TiVC2 (P4/mmm) / DFT-PBEsol / ΘD (elastic) 973.5 K
AlB2-type NbB2 (P6/mmm), at 6 GPa / DFT-PBEsol / ΘD (elastic) 908.5 K [measured: NbB2 (P6/mmm) at ambient pressure: Debye temperature = 617 K (calorimetric, low temperature, acoustic modes only convention, low-temperature heat capacity)]
Sc2InN3 (P-3m1) / DFT-PBEsol / ΘD (elastic) 671.3 K
Ga3N2As (I-4m2) / DFT-PBEsol / ΘD (elastic) 420.3 K
RhIrAl2 (P4/mmm) / DFT-PBEsol / ΘD (elastic) 436.6 K
D022 TiAl3, external pressure of 3 GPa / DFT-PBEsol / ΘD (elastic) 700.8 K [measured: TiAl3 (I4/mmm) at ambient pressure: Debye temperature = 681 K (single crystal, 295 K, from elastic constants, ultrasonic velocities)]
WNbC (R3m) / DFT-PBEsol / ΘD (elastic) 368.8 K
smithsonite (ZnCO3) / DFT-PBEsol / ΘD (elastic) 557.4 K
AlAg3 (Pm-3m) / DFT-PBEsol (remark: doubtful) / ΘD (elastic) 256.8 K
hexagonal La2O2S (P-3m1), at 16 GPa / DFT-PBEsol / ΘD (elastic) 400.0 K
TiCuAl2 (P4/mmm) / DFT-PBEsol / ΘD (elastic) 559.2 K
AlNbO4 (C2/c) / DFT-PBEsol / ΘD (elastic) 673.7 K / hole effective mass mh* harmonically averaged over directions 1.082 m_0